Simulation summary

According to TASK, tetragonal CoPt2Pd [#123] has a total magnetic moment per atom of 0.82 μB per atom.
At the LDA level, tetragonal CO2 [#136] (external pressure of 1 GPa) shows a lowest optical-branch frequency at the BZ center (negative for an imaginary mode) of 137.9 cm-1.
At the HSE06 level, tetragonal Pd4SnSb [#99] (lattice fixed to that of Ag4SnSb) shows an average DOS within approximately ±0.2 eV of the Fermi level of 0.351 states/eV per atom.
According to HSE06, InAl5P2As4 [P3m1] has a unit-cell parameter a of 4.011 Å, a cell parameter along the c axis of 19.70 Å, a D_calc of 3.698 g cm⁻³, an average nearest-neighbor distance of 2.431 Å, a d_min(As–first shell) of 2.438 Å and a distance from arsenic to the furthest atom in its first coordination sphere of 2.626 Å.
At the N12 level, tetragonal ZrCuGe [#129] shows an average DOS within approximately ±0.2 eV of the Fermi level of 0.391 states/eV per atom.
According to PBEsol, ferroelectric LiTaO3 [R3c] (+2% uniaxial strain along [1-100], other dimensions held) has an E_strain of 2.617 meV per atom and a σ_uniaxial (tensile > 0) of 4.425 GPa.
At the r2SCAN+D3(BJ) level, monoclinic C8H4N2Se2 [#14] (external pressure of 1.5 GPa) shows an atomic volume of 11.2 Å³/atom.
At the r²SCAN level, CdO [Fm-3m] (-3% uniaxial strain along [001]) shows an atomic volume of 12.9 Å³/atom. Experiment gives unstrained CdO (Fm-3m) a volume of 12.94 Å³/atom (diffraction).
According to r²SCAN, V2CoGa [Immm] has an atomic volume of 12.3 Å³/atom.
According to PET-OMat-S (machine-learned potential), orthorhombic TaW2C [#65] has an enthalpy of formation of -0.06 eV per atom.
At the rev-vdW-DF2 level, orthorhombic Sn4Zn4Te3Se5 [#35] (Cmm2-type order, 42% pairs of dissimilar atoms) (remark: doubtful: a label or description may not fit the structure that was computed) shows an energy relative to the Cmm2 ordering with 58% unlike pairs of 0.300 meV per atom.
At the PBEsol level, triclinic AlSbSSe3 [#1] (remark: doubtful) shows a directional harmonic mean hole mass ⟨1/m_h*⟩⁻¹ of 0.819 m₀.
At the r²SCAN level, monoclinic In3AlP2Sb2 [#6] shows a D_calc of 4.879 g cm⁻³, an average nearest-neighbor distance of 2.544 Å, a unit-cell parameter a of 7.492 Å, a b-axis length of 8.656 Å, a cell parameter along the c axis of 7.527 Å and a conventional-cell β of 109.3 deg.
At the PBE0@PBE level, cubic Rb2SiF6 [#225] (lattice fixed to that of Cs2SiF6) shows a computed direct band gap of 9.623 eV.
At the PBEsol level, tetragonal Ag5Zn4Al [#123] shows a computed E_g of 0.00 eV.
At the PBEsol level, Cd2TeSO8 [P-4m2] (at 0.5 GPa) (remark: doubtful: the cell may not be fully relaxed) shows a computed E_g of 2.06 eV.